DFT results

- Cu3N (space group Pm-3m), +0.8% (110) biaxial strain: DFT-PBEsol (remark: without LO-TO splitting) top zone-centre optical mode 680 cm^-1 [observed: Cu3N (cubic anti-ReO3, Pm-3m): highest zone-centre phonon 629.1 cm⁻¹ (film, FTIR reflectivity and transmissivity)]
- AgCu2Pt (space group P-6m2): DFT-PBEsol (remark: without LO-TO splitting) top zone-centre optical mode 226 cm^-1
- Nb3TiC2Sn2 (space group P3m1): DFT-PBEsol (remark: without LO-TO splitting) top zone-centre optical mode 656 cm^-1
- Ta2CoAl3 (space group R-3m): DFT-PBEsol (remark: without LO-TO splitting) top zone-centre optical mode 552 cm^-1
- Ga3AlN4 (space group I-42m): DFT-r2SCAN (remark: without LO-TO splitting) top zone-centre optical mode 717 cm^-1
- fluorite-type PtIn2, shear strain of +4.5% between the [110] and [001] directions: HSEsol (remark: without LO-TO splitting) top zone-centre optical mode 151 cm^-1
- MoZr2C3 (space group P3m1): DFT-PBEsol (remark: without LO-TO splitting) top zone-centre optical mode 703 cm^-1
- Ti2Mn2Ru (space group R-3m): DFT-r2SCAN (remark: doubtful; without LO-TO splitting) top zone-centre optical mode 268 cm^-1
- CoAlSi (space group P2_1/m), P = 9 GPa: DFT-r2SCAN (remark: without LO-TO splitting) top zone-centre optical mode 498 cm^-1
- Ag2In2TeSe3 (space group C2): DFT-PBEsol (remark: without LO-TO splitting) top zone-centre optical mode 200 cm^-1
- orthorhombic LaScO3, +1.6% (001) biaxial strain, out-of-plane dimension fixed: DFT-PBEsol (remark: without LO-TO splitting) top zone-centre optical mode 627 cm^-1
- HfTiGe2O8 (space group Cm): SevenNet-0+D3(BJ) (machine-learned potential) (remark: without LO-TO splitting) top zone-centre optical mode 811 cm^-1